Simulation summary

Compound, Space group, Case, observed, Theory, Remark, Result
potassium metathioborate (KBS₂), R-3c, -, "a = 15.52, c = 8.424 Å", HSE06, -, lattice parameter along the a axis 15.70 angstrom; c-axis lattice parameter 8.649 angstrom
Ti4GeSi, P4/mcc, "(101) surface, 3.9 Å film", -, LDA, doubtful: it includes the strain energy of another functional's geometry, surface energy σ 2.28 J m-2
SnSTe, Pmc21, -, -, r2SCAN+D3(BJ), doubtful: two programs disagree under rev-vdW-DF2, c-axis lattice parameter 12.82 angstrom
LaAuGe, -, "(11-20)-cut slab, roughly 9 angstroms thick, using the ordered phase's crystallographic axes, outermost gold atoms replaced by copper", -, r²SCAN, -, computed E_gap 0.00 eV
FeNiZn₂, P4mm, "neutral vacancy on the Fe sublattice (VFe), cell size N_atoms = 32", -, GGA-PBEsol, -, mean outward relaxation of the nearest neighbours around the defect -0.028 angstrom; greatest distance moved by any host atom 0.071 angstrom
HfZr3STe7, P3m1, "neutral Zr-on-Te antisite (site 4 of 7), 48-atom cell", -, rVV10, -, D(E) averaged from about 0.4 eV below to about 0.4 eV above EF 0.436 states/eV per atom
Nb₈Fe₂PdSb₄, C2, "Ti replacing Nb (TiNb), on 1 of 16 sublattice sites", -, PET-OMAD-S (machine-learned potential), doubtful, ΔE_sub -0.40 eV
Hf₂Ti₂S₅Se₃, Pm, -, -, optB88-vdW, -, computed energy of the lowest unoccupied state relative to the highest occupied state 0.000 eV
Co₃Ga₂Ge₂, C2/m, -, -, SOGGA, -, D(E) averaged from about 0.4 eV below to about 0.4 eV above EF 0.568 states/eV per atom
beta-moly disilicide, P6₂22, "C replacing Si (CSi), on 1 of 18 sublattice sites", -, HSE06, doubtful: it includes the strain energy of another functional's geometry, ΔE_sub 4.15 eV
FeIr₃Ag₂Rh₁₀, P4mm, dopant pair: middle, -, HSE06, doubtful: it includes the strain energy of another functional's geometry, pair association energy (negative favors association) 0.370 eV
Mg3Cd3Zn2Se8, P-4, "Sb substituting for Cd (site 2 of 2), 1 in 6", -, HSE06, doubtful, computed max. energy gap near EF 0.660 eV; total magnetic moment per cell 0.250 μ_B; largest local magnetic moment (spin contribution) 0.104 μ_B
HfNbNiGe2, C2/m, -, -, r²SCAN, -, computed E_gap 0.00 eV
Hf3Nb4C2N5, P1, "Se substituting for N (site 3 of 5), 1 in 10", -, r2SCAN+rVV10, "doubtful: the cells may differ in a second way, such as a distortion that only some of them made, so their differences needn't come from the stated change", D(E) averaged from about 0.4 eV below to about 0.4 eV above EF 0.294 states/eV per atom
BaSrAu₄(11-20) slab, P6/mmm, 7.1 Å thick film, -, GGA-PBEsol, -, surface energy σ 0.81 J m-2
VSn₃SSe₇, Pm, -, -, rVV10, -, D(E) averaged from about 0.4 eV below to about 0.4 eV above EF 0.382 states/eV per atom; spin polarization near the Fermi level 26.76 %; largest local magnetic moment (spin contribution) 0.694 μ_B